DFT results

Measurements on AgAlS2 (P3m1) find a volume of 18.14 Å³/atom (diffraction). According to mBEEF, silver aluminum disulfide in P63/mmc has an average volume per atom of 19.8 Å^3/atom.
According to LDA, FeMn2Ge in F-43m (remark: doubtful) has an average volume per atom of 10.9 Å^3/atom.
At the PBE0 level, CdCu2SiSSe3 in Cm (-0.8% uniaxial strain along [100]) shows an average volume per atom of 21.7 Å^3/atom.
According to LDA, Hg2Cd3Se5 in I-4m2 has an average volume per atom of 27.8 Å^3/atom.
According to LDA, HfCo2Si2 in I4/mmm has an average volume per atom of 12.6 Å^3/atom.
According to PBEsol, BeK2Rb2P2 in R3m has an average volume per atom of 33.2 Å^3/atom.
According to PBEsol, GaIn3 in Pm-3m has an average volume per atom of 23.6 Å^3/atom.
According to r2SCAN+D3(BJ)-ATM, R-12 in Fdd2 has an average volume per atom of 19.7 Å^3/atom.
At the PBEsol level, MgPt5P in P4/mmm shows an average volume per atom of 15.0 Å^3/atom.
At the PBEsol level, CuPt3CaSr in R3m shows an average volume per atom of 18.3 Å^3/atom.
According to r2SCAN, CaSr4Te5 in I4/mmm has an average volume per atom of 36.7 Å^3/atom.
At the r2SCAN level, HgCdZn2S3Se in Amm2 (+1.5% biaxial strain in the (100) plane) shows an average volume per atom of 23.6 Å^3/atom.
At the AM05 level, MoCs2OBr5 in I4mm (+1.5% biaxial strain in the (001) plane) shows an average volume per atom of 35.1 Å^3/atom.
At the r2SCAN level, AuPt2La in C2/m shows an average volume per atom of 19.6 Å^3/atom.
At the PET-OMat-S (machine-learned potential) level, NiPtPdSi3 in R3m shows an average volume per atom of 15.1 Å^3/atom.
According to PBEsol, Ga3In2NAs4 in R3m has an average volume per atom of 22.1 Å^3/atom.
According to OFR2, Si5C3Ge2 in Imm2 (remark: doubtful: it relaxed to a cell whose proportions differ from the given one's by over 8%) has an average volume per atom of 13.8 Å^3/atom.
In the lab, unstrained Pd (Fm-3m) shows a volume of 14.75 Å³/atom (diffraction). At the rMS-RPBEl level, dhcp palladium (-1.6% uniaxial strain along [11-20]) shows an average volume per atom of 14.8 Å^3/atom.
According to PBEsol, NiPdHf in I4mm has an average volume per atom of 15.1 Å^3/atom.
At the r2SCAN level, NaBa4AgC2O10 in I-42m (at 12 GPa) shows an average volume per atom of 13.3 Å^3/atom.
According to PET-MAD-S 1.6 (machine-learned potential), Hf4C2AsSe in P-6m2 has an average volume per atom of 15.7 Å^3/atom.
Measurements on NaNbO3 (Pbcm) find a volume of 11.92 Å³/atom (diffraction). At the SevenNet-l3i5 (machine-learned potential) level, sodium metaniobate in R3m shows an average volume per atom of 13.1 Å^3/atom.
In the lab, AgAlO2 (P63/mmc) at ambient pressure shows a volume of 11.09 Å³/atom (diffraction). At the r2SCAN+rVV10 level, α-silver aluminium oxide (at 3 GPa) shows an average volume per atom of 10.7 Å^3/atom.
Measurements on unstrained CdO (Fm-3m) find a volume of 12.94 Å³/atom (diffraction). At the HISS level, wurtzite cadmium monoxide in P63mc (+1.5% biaxial strain in the (10-10) plane) shows an average volume per atom of 16.2 Å^3/atom.